| compound | symmetry | method | bulk modulus B_0 [GPa] | experiment |
|---|---|---|---|---|
| zinc hafnium nitride (ZnHf4N3) | No. 194 | r2SCAN meta-GGA | 198 | - |
| intermetallic CoRu3In | No. 8 | r2SCAN meta-GGA | 193 | - |
| SrSnS3 | Pnma | r2SCAN meta-GGA | 56 | - |
| Cu2SnTeSe2 | No. 44 | r2SCAN meta-GGA | 58 | - |
| silver zinc fluoride (Ag3ZnF6) | No. 14 | r2SCAN meta-GGA | 73 | - |
| YCrTeO6 | No. 163 | r2SCAN meta-GGA | 162 | - |
| TiTa24W7 | Fmmm | r2SCAN meta-GGA | 220 | - |
| molybdenum selenide (Mo9Se11) | No. 176 | r2SCAN meta-GGA | 36 | - |
| tantalum molybdenum oxide (Ta2MoO6) | No. 162 | r²SCAN+U | 192 | - |
| stannite Cu2CdGeS4 | - | r2SCAN meta-GGA | 77 | - |
| KAg | R-3m | r²SCAN+rVV10 | 9 | - |
| B2 AuZn | No. 221 | r2SCAN meta-GGA | 137 | bulk modulus = 138.4 GPa (single crystal, from measured elastic constants) |